HSE06 hybrid DFT gives P_S (6-fold site) in ZnSc3Ca3S8 (space group R-3m) (substitution level 1/16) an electronic DOS in a window of about ±0.4 eV centered on the Fermi energy of 0.147 states/eV per atom.
r2SCAN meta-GGA predicts that neutral v_Si (site 2 of 3) in AgNi3La2Si4 (space group P-4m2) (30-atom supercell) has an electronic DOS in a window of about ±0.4 eV centered on the Fermi energy of 0.561 states/eV per atom.
HSE06 hybrid DFT gives CsCl-type TbMg (remark: doubtful: the cells may be in different spin or electronic states, so their differences needn't come from the stated change) an electronic DOS in a window of about ±0.4 eV centered on the Fermi energy of 1.782 states/eV per atom, a spin polarization near the Fermi level of -67.54 % and a largest local spin magnetic moment μ_spin of 6.534 Bohr magnetons. As measured, it has an ordered moment of 7.34 μB (for Tb, 4.2 K, neutron diffraction).
r2SCAN meta-GGA predicts that Li_Fe in FeIn2Se4 (iron indium selenide) (space group I-42m) (substitution level 1/5) has an electronic DOS in a window of about ±0.4 eV centered on the Fermi energy of 0.153 states/eV per atom, a spin polarization near the Fermi level of -92.34 %, a total magnetic moment per cell of 17 Bohr magnetons and a largest local spin magnetic moment μ_spin of 3.534 Bohr magnetons.
r²SCAN+rVV10 predicts that PdNiTi2 (space group Cmmm) has an electronic DOS in a window of about ±0.4 eV centered on the Fermi energy of 1.185 states/eV per atom.
DFT (PBEsol) predicts that Mo_W in W2Zr2C3 (space group R-3m) (substitution level 1/8) has an electronic DOS in a window of about ±0.4 eV centered on the Fermi energy of 0.315 states/eV per atom.
DFT (PBEsol) predicts that Pt_Fe in CuAl2-type iron digermanide (substitution level 1/8) has an electronic DOS in a window of about ±0.4 eV centered on the Fermi energy of 0.551 states/eV per atom, a spin polarization near the Fermi level of -27.16 %, a total magnetic moment per cell of 7.149 Bohr magnetons and a largest local spin magnetic moment μ_spin of 1.489 Bohr magnetons.
r²SCAN+SOC predicts that neutral v_Pd (next to 5 Ga, 2 Ge and 6 Pd) in Ga3Pd4Ge (space group R3) (32-atom supercell) has an electronic DOS in a window of about ±0.4 eV centered on the Fermi energy of 0.226 states/eV per atom.
DFT (PBEsol) gives neutral Se_Te in LaSrTeSe (space group R3m) (28-atom supercell) an electronic DOS in a window of about ±0.4 eV centered on the Fermi energy of 0.473 states/eV per atom.
DFT (PBEsol) predicts that Pb_Al in Al2Ti (space group I4/mmm) (substitution level 1/18) has an electronic DOS in a window of about ±0.4 eV centered on the Fermi energy of 0.619 states/eV per atom.
DFT (PBEsol) gives In_Pt in L12 SnPt3 (space group Pm-3m) (substitution level 1/24) an electronic DOS in a window of about ±0.4 eV centered on the Fermi energy of 0.383 states/eV per atom.
r²SCAN+rVV10+SOC predicts that Pb_Sn in SnZn2Ru4Ge (space group P4/mmm) (substitution level 1/4) has an electronic DOS in a window of about ±0.4 eV centered on the Fermi energy of 0.882 states/eV per atom.